Simulation summary

formula, symmetry, case, functional, remark, result, experiment
HfTe2, "P-3m1, trigonal", on the lattice of PdTe2, optB88-vdW, -, density of electronic states g(E) within roughly 0.2 eV on either side of the Fermi level 0.265 states/eV per atom; average electron speed at the Fermi level 4.721 10⁵ m/s, -
CaNb2O6, P42/mnm, -3.6% biaxial strain in the (001) plane, DFT-HSE06, -, calculated band-gap energy 3.66 eV, -
Hf4AuCu, "C2/m, monoclinic", -, DFT-PBE, -, density of electronic states g(E) within roughly 0.2 eV on either side of the Fermi level 0.493 states/eV per atom, -
In5NAs4, "R3m, rhombohedral", +4.5% shear strain between [0001] and [1-100], DFT-r2SCAN, -, calculated band-gap energy 0.00 eV, -
Gd2Zr3Ir3, "P63/mcm, hexagonal", -, PBE+U, -, formation energy per atom -0.57 eV/atom, -
Co5Pt2Cu, "P3m1, trigonal", +0.5% biaxial strain in the (0001) plane, DFT-PBEsol, -, strain along the (0001) plane normal -0.346 %, -
Al2AsP, P-4m2, -0.5% uniaxial strain along [110], DFT-PBE, -, average transverse strain 0.164 %, -
W3MoSi8, P2/m, -, DFT-PBEsol, -, density of electronic states g(E) within roughly 0.4 eV on either side of the Fermi level 0.128 states/eV per atom, -
gamma''-FeN, -, -, DFT-PBE, doubtful, average volume per atom 9.6 Å^3/atom, volume 9.99 Å³/atom (diffraction)
TiO2, "P3121, trigonal", -, MACE-MPA-0 (machine-learned potential), -, average volume per atom 19.7 Å^3/atom, TiO2 (P42/mnm): volume 10.41 Å³/atom (diffraction)
ordered SnS0.2Te0.8, "I4/mmm, tetragonal", -, vdW-DF-C09, -, formation energy per atom -0.39 eV/atom, -
FeCoNi6, "P4/mmm, tetragonal", -, WC, -, magnetic moment per atom 1.04 Bohr magnetons per atom, -